InCuSc2O4 in P-6m2, No. 187, constrained to the InCuGa2O4 lattice; r2SCAN meta-GGA (remark: doubtful: the gap is so narrow that the bands may be crossed or inverted); theoretical lowest direct band-gap energy E_dir 0.068 eV
M'-type lutetium orthotantalate, +3% biaxial strain parallel to (001), zero out-of-plane strain; HSE06@PBE; theoretical lowest direct band-gap energy E_dir 6.363 eV
ScCu2InO4 in P-3m1, +1% biaxial strain in the (0001) plane; WC; theoretical lowest direct band-gap energy E_dir 1.037 eV
h-boron nitride, (0001)-plane biaxial strain: +1.5%; GW (G0W0@PBE); theoretical lowest direct band-gap energy E_dir 4.784 eV [measured: BN (hexagonal (layered), P63/mmc): smallest direct gap = 6.42 eV (film, 300 K, photocurrent excitation spectroscopy)]
1T-hafnium(IV) sulfide in P-3m1, No. 164, (0001)-plane biaxial strain: +0.8%; HSE06@PBE; theoretical lowest direct band-gap energy E_dir 2.806 eV
In3ScN4 in P3m1, No. 156; HSE06 hybrid DFT; theoretical lowest direct band-gap energy E_dir 1.384 eV
Rb2Au2I3Cl3 in Fmm2, No. 42; BLYP+D3; theoretical lowest direct band-gap energy E_dir 0.343 eV
lanthanum aluminium oxide in Imma, No. 74, 8 GPa; PBE+D3; theoretical lowest direct band-gap energy E_dir 3.733 eV [measured: LaAlO3 (R-3c) at ambient pressure: band gap = 5.6 eV (single crystal, optical measurement)]
wurtzite magnesium monosulfide in P63mc, No. 186, (0001)-plane biaxial strain: -1.6%; GW (G0W0@PBE); theoretical lowest direct band-gap energy E_dir 5.255 eV
BaAl2SnO6 in R32, No. 155; DFT (PBEsol); theoretical lowest direct band-gap energy E_dir 0.308 eV
TiHfO4 in Cmmm; HSE06 hybrid DFT; theoretical lowest direct band-gap energy E_dir 3.872 eV
In6AlP4As3 in R3m, No. 160; r2SCAN meta-GGA; theoretical lowest direct band-gap energy E_dir 0.696 eV
perovskite magnesium metagermanate in Pnma, No. 62, (001)-plane biaxial strain: +1%; HSE06@PBE; theoretical lowest direct band-gap energy E_dir 4.524 eV [measured: unstrained MgGeO3 (Pbca): optical gap = 5.68 eV (polycrystal, 295 K, diffuse reflectance)]
MgZn5S6 in Cm, +3% uniaxial strain along [001]; HSE06@PBE; theoretical lowest direct band-gap energy E_dir 3.208 eV
CdPSe3 in R-3, -1% biaxial strain in the (0001) plane; DFT-LDA; theoretical lowest direct band-gap energy E_dir 1.339 eV
SnSiO4 in P-421m, No. 113; LAK; theoretical lowest direct band-gap energy E_dir 3.078 eV
LiPb2ReO6 in Fm-3m, No. 225; GW (G0W0@PBE); theoretical lowest direct band-gap energy E_dir 2.214 eV
Ba2SrSn3O9 in P4/mmm, No. 123; PBE+U; theoretical lowest direct band-gap energy E_dir 1.165 eV
SnZnSSe in P-6m2, No. 187, 2 GPa; rev-vdW-DF2; theoretical lowest direct band-gap energy E_dir 0.848 eV
GeAl2SnO6 in R3, No. 146; PBE0@PBE; theoretical lowest direct band-gap energy E_dir 3.893 eV
platinum(IV) selenide, isolated sheet; DFT (PBEsol); theoretical lowest direct band-gap energy E_dir 1.537 eV
KNa5S6 in Amm2, No. 38; AM05; theoretical lowest direct band-gap energy E_dir 1.613 eV
Zr2PtSe6, isolated sheet; HSE06 hybrid DFT; theoretical lowest direct band-gap energy E_dir 1.552 eV
CuSe2NbO7 in Cmcm, No. 63; r2SCAN+D3(BJ); theoretical lowest direct band-gap energy E_dir 0.295 eV
trigonal tellurium in P3121, No. 152; DFT (PBE); theoretical lowest direct band-gap energy E_dir 0.171 eV [measured: band gap = 0.33 eV (298 K)]
HfZr2SnO8 in Amm2, No. 38; HSE06@PBE; theoretical lowest direct band-gap energy E_dir 4.650 eV
K2ScBO4 in F-43m, No. 216; MS2; theoretical lowest direct band-gap energy E_dir 3.287 eV
MgCd2ZnO4 in Amm2, -3.6% biaxial strain in the (001) plane, other dimensions held; DFT (PBE); theoretical lowest direct band-gap energy E_dir 0.468 eV
TiWO5 in Pmn21, +1% biaxial strain in the (001) plane, other dimensions held; HSEsol; theoretical lowest direct band-gap energy E_dir 3.338 eV
Zr2Fe2AsI in R3m, No. 160; GW (G0W0@PBE); theoretical lowest direct band-gap energy E_dir 0.245 eV
CaGa2P2 in P63/mmc, +1.6% biaxial strain in the (0001) plane; HSE06@PBE; theoretical lowest direct band-gap energy E_dir 0.955 eV
RbMg2AsSe in I-4m2, No. 119, (001)-plane biaxial strain: -1%; HSE06 hybrid DFT; theoretical lowest direct band-gap energy E_dir 1.531 eV